DFT results

W2MoO9 in P4/mmm, at 8 GPa; PET-OMat-S (machine-learned potential); average volume per atom 13.7 Å3/atom
Ba₄P₂FCl in No. 12, biaxial ε∥ = +0.5%, (010) plane; HSE06@PBE; theoretical band gap 1.78 eV
KNa₃Ga₆ in No. 107, under 4.5 GPa pressure; r2SCAN; unit cell dimension a 5.791 Å; lattice parameter c 12.89 Å; calculated density 4.044 g/cc; mean NN distance 2.661 Å; shortest Na–X distance (X in the first shell) 2.850 Å; longest Na bond length in the first coordination shell 3.491 Å
TiYAl₂O₆ in No. 164, [11̄00]–[0001] shear strain: +6.75%; WC; spin polarization near the Fermi level 100 %; maximum atom-resolved spin moment 0.912 Bohr magnetons
chalcopyrite CdSiAs₂, biaxial ε∥ = +3%, (001) plane; PBE; energy relative to the unstrained structure 9.948 meV atom⁻¹; avg. in-plane stress (+ = tension) 2.100 GPa
WSeTe, sheet; HSE06@PBE; theoretical minimum direct band gap 1.749 eV
Ga₂AlPAs₂ in No. 119, biaxial ε∥ = -2.4%, (100) plane; PBEsol (remark: doubtful); mean electronic dielectric constant ε∞ 11.07; isotropically averaged refractive index n(λ → ∞) 3.328
TiNbMo₄ in No. 10, under 3 GPa pressure; r2SCAN; longest Ti bond length in the first coordination shell 3.136 Å; (V − V0)/V0 -1.296 %
SiO₂ in No. 74; r2SCAN (remark: without LO-TO splitting); highest Γ-point phonon frequency 1260 1/cm; vs measured: SiO2 (P42/mnm): highest zone-centre phonon 966.2 cm⁻¹ (Raman)
AlBN₂ in No. 8, biaxial ε∥ = +0.8%, (100) plane; PBEsol (remark: without LO-TO splitting); highest Γ-point phonon frequency 1114 1/cm
SrPbTi₂O₆ in No. 123, biaxial ε∥ = -2%, (001) plane; PBE; energy relative to the unstrained structure 10.70 meV atom⁻¹; avg. in-plane stress (+ = tension) -7.258 GPa
Ba₂YCu₃O₈ in No. 123, under 8 GPa pressure; LAK; near-Fermi-level density of states (DOS, window half-width ≈ 0.4 eV) 0.384 states/eV per atom